delafossite ScCuO2 (R-3m); r²SCAN; volume: 13 Å³ per atom [measured: volume = 12.75 Å³/atom (diffraction)]
MoNi<sub>3</sub>Ag<sub>4</sub> (R3m, rhombohedral); PBEsol; volume: 14 Å³ per atom
BaSbH (P1, triclinic), (010) biaxial strain, ε = -1.5%; PBEsol (remark: doubtful); energy relative to the unstrained cell: 2.280 meV/atom
Co5Al6 (Immm), -0.8% uniaxial strain along [100]; r²SCAN; density of states within about 0.4 eV of the Fermi level: 0.397 states/eV per atom; energy relative to the unstrained cell: 0.769 meV/atom; uniaxial stress, positive in tension: -2.551 GPa
CHCl<sub>3</sub> (P6<sub>3</sub>, hexagonal), pressure: 8 GPa; rVV10; mean electron effective mass: 1.03 electron masses
Sc2Pd4ZnIn (C2/m), C2/m order; r²SCAN; volume: 17 Å³ per atom
RbAuS<sub>2</sub> (Cmcm, orthorhombic); TPSS; mean electron effective mass: 0.64 electron masses
Gd<sub>2</sub>Cu<sub>2</sub>AlGa<sub>5</sub> (Amm2, orthorhombic); HISS; computed band gap: 0.0 eV
Ag<sub>5</sub>Au<sub>2</sub> (C2/m, monoclinic), (100) biaxial strain, ε = +2%; EAM (force field); volume: 17 Å³ per atom
In<sub>2</sub>O<sub>2</sub>ClBr (Pmm2, orthorhombic), constrained to the Tl<sub>2</sub>O<sub>2</sub>ClBr lattice; G0W0+BSE; refractive index at 589 nm with excitons: 1.936
V<sub>7</sub>Ge (I4/mmm, tetragonal); LDA; density of states within about 0.2 eV of the Fermi level: 1.396 states/eV per atom
NiAgCu5 (R3m), +2% biaxial strain in the (0001) plane, other dimensions held; r2SCAN+rVV10; density of states within about 0.2 eV of the Fermi level: 0.437 states/eV per atom
W<sub>2</sub>CoAl<sub>3</sub> (R-3m, rhombohedral); LDA; density of states within about 0.2 eV of the Fermi level: 0.308 states/eV per atom
L21 FeNi<sub>2</sub>Ga, parallel spin configuration; optB86b-vdW; density of states within about 0.4 eV of the Fermi level: 1.007 states/eV per atom; spin polarisation near the Fermi level: -51.89 %; largest spin moment on one atom: 2.732 μB
Ga<sub>6</sub>Al<sub>2</sub>Se<sub>5</sub>S<sub>3</sub> (P3m1, trigonal), (0001) biaxial strain, ε = -1.5%; HSE06+D3; computed smallest direct gap: 2.811 eV; hole mass (harmonic mean over directions): 0.688 m_e; energy relative to the unstrained cell: 4.667 meV/atom; mean in-plane stress, positive in tension: -2.052 GPa
BaZn<sub>2</sub>Si (P6<sub>3</sub>/mmc, hexagonal); r²SCAN (remark: doubtful); mean distance to the nearest neighbour: 2.775 Å; mean distance from the Zn site to its 7 nearest neighbours: 2.811 Å
HfPdAgAl (P4<sub>2</sub>/mmc, tetragonal); HSE06; density of states within about 0.4 eV of the Fermi level: 0.312 states/eV per atom
Ba3Ga2O6 (I4/mmm), at 10 GPa; HSE06; computed band gap: 2.7 eV
Cu<sub>4</sub>P<sub>2</sub>BrCl (I-4, tetragonal); PBEsol; volume: 19 Å³ per atom
TiCoCu (P4/nmm, tetragonal); PBEsol+DMFT; largest lasting moment of a d shell in the paramagnet: 0.365 μB; largest instantaneous moment of a d shell: 1.618 μB; mass enhancement of the quasiparticles: 1.508
FrK<sub>2</sub>Au<sub>3</sub>Sb<sub>2</sub> (R-3m, rhombohedral); PET-MAD-S 1.6 (machine-learned potential); shear modulus (Hill average): 9.89 GPa; Young's modulus (Hill average): 26.07 GPa; elastic constant C11: 34.61 GPa; elastic constant C12: 17.75 GPa; elastic constant C13: 18.41 GPa; elastic constant C33: 37.11 GPa
Fe2PtNiN (P4/mmm, #123), under 15 GPa; rVV10; density of states within about 0.2 eV of the Fermi level: 0.826 states/eV per atom; spin polarisation near the Fermi level: -58.29 %; largest spin moment on one atom: 2.383 μB; magnetocrystalline anisotropy (positive for an easy axis): 0.316 meV/atom; magnetocrystalline anisotropy per volume (positive for an easy axis): 4.648 MJ/m³; orbital moment of the most magnetic element: 0.039 μB
Zr2SnS3Se3 (P3m1); r2SCAN+rVV10; hole mass (harmonic mean over directions): 0.289 m_e
Cr2B (Fddd), +1.5% uniaxial strain along [100]; HSE06; volume: 9 Å³ per atom [measured: unstrained Cr2B (I4/mcm): volume = 9.67 Å³/atom (diffraction)]
LiNa<sub>2</sub>F<sub>4</sub> (Fd-3m, cubic); WC (remark: doubtful: it includes the strain energy of another functional's geometry); formation energy: -2.2 eV per atom
CoNi<sub>2</sub>Ge (P4/mmm, tetragonal); vdW-DF-C09; density of states within about 0.2 eV of the Fermi level: 1.019 states/eV per atom; mean Fermi velocity: 1.575 10⁵ m/s; spin polarisation near the Fermi level: -36.21 %; largest spin moment on one atom: 0.531 μB
Sn<sub>2</sub>CdBr<sub>6</sub> (P-31m, trigonal); HSEsol; computed band gap: 2.9 eV
Ba<sub>2</sub>Pd<sub>2</sub>SeS<sub>3</sub> (Pm, monoclinic); PBEsol; volume: 25 Å³ per atom
Ag<sub>2</sub>Cu<sub>5</sub> (C2/c, monoclinic); SevenNet-l3i5 (machine-learned potential); formation energy: 0.1 eV per atom
ZrCo3Ge2Si2 (Pm); HSE06; density of states within about 0.2 eV of the Fermi level: 0.390 states/eV per atom
SnCd<sub>3</sub>Se<sub>4</sub> (Fmmm, orthorhombic); PBEsol; density of states within about 0.4 eV of the Fermi level: 0.169 states/eV per atom
IrPt<sub>5</sub> (C2/m, monoclinic), pressure: 8 GPa; HSE06; computed band gap: 0.0 eV